[MACE-MPA-0 (machine-learned potential)] CoIrMn6 (P4/mmm): energy of formation = -0.1 eV per atom
[r²SCAN+D3(BJ)] HRhS2 (Pmn2_1): median energy of the optical transitions = 2.452 eV
[DFT-PBEsol] SnGa6Pd8Ge (R3): volume = 15 Å³ per atom
[QSGW] TaAlO4 (Cmcm): computed smallest direct gap = 7.662 eV
[vdW-DF-C09] SnCd4Te5 (R3m): hole mass (harmonic mean over directions) = 0.677 m_e
[DFT-r2SCAN] Zn2P2O7 (P2_1/c): density = 4.202 g/cm³, mean distance to the nearest neighbour = 1.609 Å, lattice constant a = 6.967 Å, lattice constant b = 8.301 Å, lattice constant c = 9.051 Å, β of the conventional cell = 113.1 ° [observed: Zn2P2O7 (α, C2/c): density 4.1 g/cm³ (directly measured density)]
[DFT (LDA)] hcp Ar, under 1 GPa: computed smallest direct gap = 8.608 eV [observed: Ar (Fm-3m) at ambient pressure: band gap 14.2 eV (exciton series limit in absorption and reflection)]
[r²SCAN+rVV10] Sb4S3 (R-3m), +1% biaxial strain in the (0001) plane: strain normal to the (0001) plane = -1.779 %
[PBEsol+DMFT] NbSn (I4/mmm): largest lasting moment of a d shell in the paramagnet = 0.118 μB, largest instantaneous moment of a d shell = 1.729 μB, mass enhancement of the quasiparticles = 1.121
[SCAN] Fe4RuTi5 (P4/mmm), +1.6% [110] uniaxial strain: density of states within about 0.2 eV of the Fermi level = 0.189 states/eV per atom
[MACE-MPA-0 (machine-learned potential)] SnHfCa3O7 (I4mm): volume = 14 Å³ per atom
[DFT-HSE06] Ba3SSe2 (P-3m1): computed smallest direct gap = 3.116 eV
[DFT-r2SCAN] L12 Al3Ti: volume = 15 Å³ per atom
[MVS] LaCuF6 (R-3): largest spin moment on one atom = 1.192 μB
[DFT-PBEsol] MgCdSeTe (Pmn2_1): lowest optical phonon at the zone centre (negative if imaginary) = 32.93 cm⁻¹
[DFT-r2SCAN] Rh2CoSe2O2 (Imma): density of states within about 0.4 eV of the Fermi level = 0.440 states/eV per atom